In2O3 (#62) was studied in SevenNet-0 (machine-learned potential), where its energy relative to the Pbca structure equals 168.2 meV/atom. Within PBEsol, B1 GeC is found to have a bulk modulus of 181 GPa. NbSeTe (P-6m2) was studied in PBE+D3(BJ), where its volume equals 23.2 Å³ per atom. Within PBE, wurtzite Si0.5Ge0.5 (#186) ((10-10) plane strained biaxially by +1.6%) is found to have a lowest optical phonon at the zone centre (negative if imaginary) of 74.91 cm⁻¹. Within PBE, ZrZnSi (#189) (remark: doubtful: it includes the strain energy of another functional's geometry) is found to have a formation energy of -0.52 eV per atom. CoNi3Si8 (Cmmm) was studied in PET-MAD-S 1.6 (machine-learned potential), where its volume equals 12.7 Å³ per atom. In3Al3As2Sb4 (#8) (+2.25% axial strain in the [001] direction) was studied in SevenNet-0 (machine-learned potential), where its volume equals 30.8 Å³ per atom. Within PET-OMat-S (machine-learned potential), TiTaMo4 (Amm2) (+2.4% uniaxial strain along [001]) is found to have a volume of 16.3 Å³ per atom. RbPbI2Br (P4/mmm) (at 1 GPa) was studied in rVV10, where its mean electron effective mass equals 0.16 electron masses. Within HSE06@PBE, SrSnMoO6 (#149) is found to have a calculated smallest direct gap of 3.929 eV. Within PBE+D3(BJ), MgZnTe2 (P3m1) (+1.6% biaxial strain in the (0001) plane, other dimensions held) is found to have an energy relative to the unstrained cell of 3.831 meV/atom and a mean in-plane stress, positive in tension of 1.427 GPa. Within PET-OMat-S (machine-learned potential), Tl2VCS (#187) is found to have a volume of 20.4 Å³ per atom. Within GFN1-xTB (tight binding), ordered Si0.5Ge0.25Sn0.25 (#156) (remark: without LO-TO splitting) is found to have a highest zone-center phonon frequency of 435 cm⁻¹. Within rev-vdW-DF2, GeH2 (#19) is found to have a volume of 12.8 Å³ per atom. NbWMo (#156) ((0001) plane strained biaxially by -3%) was studied in PBE (remark: doubtful: the average over energy may be far from the value at the Fermi level itself, and can even change the other way), where its density of states within about 0.2 eV of the Fermi level equals 0.483 states/eV per atom. Within PBEsol, alpha-Na2IrO3 is found to have a net magnetic moment of 0.16 μB per atom. Within PBEsol, Zr4CN3 (#65) (+2% axial strain in the [001] direction) is found to have a calculated band gap of 0.00 eV. Within PBE+SOC, Li3TaSe2Te2 (#35) (remark: doubtful) is found to have a mean electron effective mass of 1.53 electron masses. L12 PdCu3 was studied in PBE, where its Poisson's ratio (Hill average) equals 0.352, its longitudinal speed of sound in a polycrystal equals 4.687 km/s, its transverse speed of sound in a polycrystal equals 2.240 km/s and its elastic Debye temperature equals 319.8 K. In experiments on PdCu3 (Fm-3m), the Debye temperature is 323 K (calorimetric, disordered). cubic BaZrO3 ((110) plane strained biaxially by -1.2%) was studied in rigid-ion Morse (force field), where its lowest optical phonon at the zone centre (negative if imaginary) equals 133.2 cm⁻¹. Ca3AsSb (#221) was studied in SevenNet-0 (machine-learned potential), where its formation energy equals -0.92 eV per atom. antiperovskite Mn3ZnC was studied in PBE, where its volume equals 11.6 Å³ per atom. Within CHGNet 0.3.0 (machine-learned potential), ordered Ge0.25Si0.75 (#156) ((0001) plane strained biaxially by -1.5%) is found to have an energy relative to the unstrained cell of 3.613 meV/atom and a mean in-plane stress, positive in tension of -1.945 GPa. TaW2MoP4 (#25) (+3% axial strain in the [100] direction) was studied in r2SCAN, where its density of states within about 0.2 eV of the Fermi level equals 0.382 states/eV per atom. Within PBE+D3(BJ), NiPS3 (#12) (+1.2% axial strain in the [010] direction) (remark: not the ground state) is found to have a longest distance from S to its first shell of neighbours of 2.051 Å and a mean transverse strain of -0.263 %. Within r2SCAN, lanarkite-type Pb2MoO5 is found to have a formation energy of -1.84 eV per atom. Experimentally, it has a formation enthalpy of -1274 kJ/mol (298.15 K, solution calorimetry). WC-type CrC (under biaxial strain of -3% in the (0001) plane, other dimensions fixed) was studied in MACE-MPA-0 (machine-learned potential), where its lowest optical phonon at the zone centre (negative if imaginary) equals 461.7 cm⁻¹. Within PBEsol, Sr2ZrRuO6 (#12) (+1% axial strain in the [100] direction) is found to have a net magnetic moment of 0.20 μB per atom. Within PET-OMat-S (machine-learned potential), ordered Si2.5Ge0.5N4 (#6) ((001) plane strained biaxially by +2%) is found to have a volume of 11.2 Å³ per atom. ordered Na0.5Li0.5NbO3 (#146) (applied [0001]–[1-100] shear of +2.25%) was studied in PBE, where its mean distance to the nearest neighbour equals 1.952 Å, its shortest distance from O to its first shell of neighbours equals 1.866 Å and its longest distance from O to its first shell of neighbours equals 1.897 Å. TiCoCu2 (#99) (under biaxial strain of +1.5% in the (001) plane, other dimensions fixed) was studied in MACE-MPA-0 (machine-learned potential), where its energy relative to the unstrained cell equals 5.817 meV/atom and its mean in-plane stress, positive in tension equals 4.735 GPa. GaBP2 (P3m1) (+1% biaxial strain in the (0001) plane) was studied in SevenNet-0 (machine-learned potential), where its lowest optical phonon at the zone centre (negative if imaginary) equals 136.9 cm⁻¹.